At the DFT (PBEsol) level, CoAgAl$_2$ in P4/mmm (no spin) shows an a-axis length of 2.848 Å, a lattice parameter c of 6.728 Å, a crystallographic density D$_x$ of 6.716 g/cc and a nearest-neighbor distance averaged over all atoms of 2.544 Å.

At the DFT (PBEsol) level, ordered Ta$_{0.5}$Nb$_{0.5}$B in Amm2 (+3% uniaxial strain along [100], other dimensions held) shows a nearest-neighbor distance averaged over all atoms of 2.174 Å, a shortest Ta–X distance (X in the first shell) of 2.416 Å and a maximum first-shell bond length around tantalum of 2.549 Å.

According to PBE+D3(BJ), TiPtS$_4$ in P2/m (remark: doubtful: the gap is so narrow that the bands may be inverted) has an electron band mass of 0.41 mₑ.

At the DFT (r2SCAN) level, a sheet of ordered W$_{0.5}$Mo$_{0.5}$O$_3$ (-0.75% biaxial strain in its plane) (remark: doubtful) shows an electron affinity χ of 7.97 eV.

According to PET-MAD-S 1.6 (machine-learned potential), epsilon-Ag$_3$Sn (+3% biaxial strain in the (010) plane) has a ΔE vs. the undeformed cell of 9.059 meV per atom and an average in-plane stress (tensile positive) of 2.528 GPa.

At the DFT (r2SCAN) level, gold in Fm$\bar{3}$m shows an electronic DOS in a window of about ±0.2 eV centered on the Fermi energy of 0.271 states/eV per atom, a Fermi velocity averaged over the Fermi surface of 14.23 10⁵ m/s, a Voigt–Reuss–Hill shear modulus of 19.17 GPa, an E$_{VRH}$ of 55.24 GPa, an elastic stiffness constant C$_{11}$ of 171.7 GPa and an elastic stiffness constant C$_{12}$ of 148.9 GPa. In experiments on it, the shear modulus is 28.2 GPa (polycrystal), the Young's modulus is 78 GPa (293 K), the C11 is 189 GPa (fcc) and the C12 is 157 GPa (fcc).

At the DFT (PBEsol) level, Si$_2$CGe in Pm (+1.6% uniaxial strain along [001]) shows a volume of 15.4 Å³ per atom.

At the r2SCAN+rVV10 level, ordered MoS0.5Se0.5Te in No. 156 (+1% biaxial strain parallel to (0001)) shows an a-axis length of 3.418 Å, a lattice parameter c of 13.43 Å, a crystallographic density D$_x$ of 6.823 g/cc, a nearest-neighbor distance averaged over all atoms of 2.599 Å, a shortest Se–X distance (X in the first shell) of 2.566 Å and a maximum first-shell bond length around selenium of 2.566 Å.

According to CHGNet 0.3.0 (machine-learned potential), scandium(III) oxide in R3m (-1.2% uniaxial strain along [11-20]) has a ΔE vs. the undeformed cell of 0.702 meV per atom and a σ$_{uniaxial}$ (tensile > 0) of -1.523 GPa.

At the PET-OMAD-S (machine-learned potential) level, MgCdGe2O6 in R3 shows a Voigt–Reuss–Hill shear modulus of 73.02 GPa, an E$_{VRH}$ of 190.7 GPa, an elastic stiffness constant C$_{11}$ of 326.6 GPa, an elastic stiffness constant C$_{12}$ of 142.9 GPa, an elastic stiffness constant C$_{13}$ of 85.08 GPa and an elastic stiffness constant C$_{33}$ of 232.8 GPa.

At the DFT (PBEsol) level, Ga3AlAs4 in P3m1 (+3.6% uniaxial strain along [0001], other dimensions held) shows a lowest Γ-point phonon frequency excluding acoustic modes (imaginary reported as negative) of 48.94 cm⁻¹.

According to DFT (PBEsol), MgScSe2I in I-4m2 has a formation enthalpy of -1.23 eV atom⁻¹.

At the DFT (PBEsol) level, Cr$_2$VAs$_2$I$_2$ in C2/m shows a formation enthalpy of -0.02 eV atom⁻¹.

According to DFT (PBEsol), spinel zinc indate has a bulk modulus of 150 GPa.

At the rev-vdW-DF2 level, As$_2$SiWO$_8$ in Pm (on the lattice of Sb2SiWO8) shows a nearest-neighbor distance averaged over all atoms of 1.743 Å and a mean bond length between the As site and its 4 nearest neighbours of 1.977 Å.

At the SevenNet-0 (machine-learned potential) level, CoCuAl in P3m1 (remark: without LO-TO splitting) shows a maximum zone-center phonon frequency (no LO-TO splitting) of 375 cm⁻¹.

At the DFT (PBE) level, BaMn2As2 in I4/mmm (remark: not the ground state) shows an electronic DOS in a window of about ±0.2 eV centered on the Fermi energy of 0.721 states/eV per atom, an electron spin polarization in an energy window around E$_F$ of -17.55 % and a maximum atom-resolved spin moment of 2.060 Bohr magnetons. In the lab, it shows an ordered moment of 3.9 μB (ThCr2Si2 type, for Mn).

At the r2SCAN+rVV10 level, a sheet of hafnium disulphide shows a lowest Γ-point phonon frequency excluding acoustic modes (imaginary reported as negative) of 157.3 cm⁻¹.

According to DFT (PBEsol), Nb3AsP2 in Cm (+2% biaxial strain in the (010) plane) (remark: doubtful: the average over energy may be far from the value at the Fermi level itself, and can even change the other way) has an electronic DOS in a window of about ±0.4 eV centered on the Fermi energy of 0.304 states/eV per atom.

At the DFT (PBE) level, Al$_2$NP in P3m1 shows a volume of 15.3 Å³ per atom.

According to WC, SbB$_2$N$_3$ in P3m1 (on the lattice of AlB2N3) has an electronic DOS in a window of about ±0.4 eV centered on the Fermi energy of 0.103 states/eV per atom.

According to DFT (PBEsol), wurtzite boron nitride (-0.8% biaxial strain in the (10-10) plane) (remark: without LO-TO splitting) has a maximum zone-center phonon frequency (no LO-TO splitting) of 1128 cm⁻¹. As measured, unstrained BN (hexagonal layered (h-BN), P63/mmc) has a highest zone-centre phonon of 1365 cm⁻¹ (powder, Raman spectroscopy).

At the DFT (PBE) level, ordered In$_{0.5}$Ga$_{0.5}$P in P3m1 (on the lattice of InGaAs2) (remark: doubtful) shows a Voigt–Reuss–Hill shear modulus of 31.07 GPa, an E$_{VRH}$ of 71.01 GPa, an elastic stiffness constant C$_{11}$ of 75.28 GPa, an elastic stiffness constant C$_{12}$ of 16.99 GPa, an elastic stiffness constant C$_{13}$ of 5.43 GPa and an elastic stiffness constant C$_{33}$ of 92.07 GPa.

According to PW91, L12 Pt3Fe in Pm-3m (remark: not the ground state) has an electronic DOS in a window of about ±0.2 eV centered on the Fermi energy of 1.070 states/eV per atom, a Fermi velocity averaged over the Fermi surface of 3.001 10⁵ m/s, an electron spin polarization in an energy window around E$_F$ of -37.96 % and a maximum atom-resolved spin moment of 3.168 Bohr magnetons. Experimentally, it has an ordered moment of 3.3 μB (for Fe).